Zn$_{3}$S$_{2}$Se (space group I$\bar{4}$m2) was studied in LAK, where its calculated band gap equals 2.59 eV.
Within HSE06@PBE, MoWS$_{2}$Se$_{2}$ (space group P$\bar{6}$m2) (+1% [1$\bar{1}$00] uniaxial strain, lateral dimensions fixed) is found to have a calculated band gap of 0.91 eV. In experiments on MoWS2Se2 (alloy, P63/mmc), the optical gap is 1.74 eV (nanostructure, UV-Vis absorbance).